First-principles data

Compound & Symmetry & System & measured & Theory & Remark & Result \\
\hline
BaSrF2Cl2 & No. 74 & uniaxial strain ε = -0.75% along [001] & - & r²SCAN & - & electron effective mass m* 0.56 mₑ \\
1T-hafnium disulphide & No. 164 & under uniaxial strain of +2% in the [1-100] direction, other dimensions fixed & - & HSE06@PBE & - & calculated direct band gap 2.787 eV \\
HfZrCSe & No. 160 & - & - & GGA-PBEsol & doubtful & mean carrier speed at the Fermi energy 5.370 10⁵ m/s \\
PtNi3GeSi3 & Pm & - & - & PET-OMat-S (machine-learned potential) & - & bulk modulus B0 157 GPa \\
Sn4Ge3 & No. 12 & under biaxial strain of +2.4% in the (010) plane & - & GGA-PBE & - & longest Sn–neighbour distance in the first coordination sphere 3.837 Å; strain perpendicular to the (010) plane -4.117 % \\
InBSF4 & No. 216 & - & - & LAK & doubtful & mean density of states in a window of roughly ±0.2 eV centred on EF 0.042 states/eV per atom \\
GeSnO4 & No. 31 & - & - & MACE-MPA-0 (machine-learned potential) & - & cell volume per atom 11.1 Å³/atom \\
ScInN2 & No. 166 & - & - & MACE-MPA-0 (machine-learned potential) & - & c44 83.40 GPa \\
CoNi2Pd & No. 10 & - & - & optB88-vdW & doubtful: it includes the strain energy of another functional's geometry & heat of formation 0.09 eV per atom \\
K2SbNbO6 & No. 123 & - & - & GGA-PBEsol & - & electron effective mass m* 0.23 mₑ \\
phosphorus (P) & No. 64 & - & volume = 19.03 Å³/atom (293 K, diffraction) & PBEsol+D3 & - & cell volume per atom 17.0 Å³/atom \\
TaNbN & P4/nmm & - & - & GGA-PBEsol & without LO-TO splitting & ω_max(Γ) 591 cm⁻¹ \\
SnO2 & C2/c & - & SnO2 (P42/mnm): band gap = 3.6 eV (300 K, optical) & r²SCAN & - & calculated direct band gap 1.508 eV \\
W2TaReS8 & No. 187 & - & - & PBE+D3(BJ) & - & net spin moment 0.05 μB per atom \\
GaScN2 & P3m1 & on the lattice of GaAlN2 & - & r²SCAN & - & lowest Γ-point phonon frequency excluding acoustic modes (imaginary reported as negative) 111.6 cm⁻¹ \\
PNbO4 & No. 63 & - & - & SevenNet-0 (machine-learned potential) & - & bulk modulus B0 104 GPa \\
rocksalt scandium mononitride & - & under biaxial strain of +1% in the (111) plane & unstrained ScN (Fm-3m): volume = 11.39 Å³/atom (diffraction) & PET-MAD-S 1.6 (machine-learned potential) & - & cell volume per atom 11.4 Å³/atom \\
Ba2CoReO6 & I4/mmm & on the lattice of Sr2CoReO6 & - & GGA-PBE & - & maximum spin magnetic moment on a single atom 2.326 μ_B \\
monoclinic indium monoselenide & No. 12 & - & - & DFT-LDA & - & lowest Γ-point phonon frequency excluding acoustic modes (imaginary reported as negative) 48.59 cm⁻¹ \\
In4TeSeS2 & No. 156 & - & - & PBE+D3 & without LO-TO splitting & ω_max(Γ) 253 cm⁻¹ \\
ZrMoN2 & No. 164 & - & - & GGA-PBE & - & bulk modulus B0 279 GPa \\
Ga3AlN4 & No. 6 & under biaxial strain of +1% in the (001) plane & - & GFN1-xTB (tight binding) & - & strain-induced change in total energy 1.569 meV/atom; mean biaxial stress (tension positive) 1.917 GPa \\
TiCoGa5 & No. 123 & - & - & GGA-PBE & - & mean density of states in a window of roughly ±0.2 eV centred on EF 0.420 states/eV per atom \\
K6NI3 & No. 225 & - & - & r²SCANh & - & calculated direct band gap 0.652 eV \\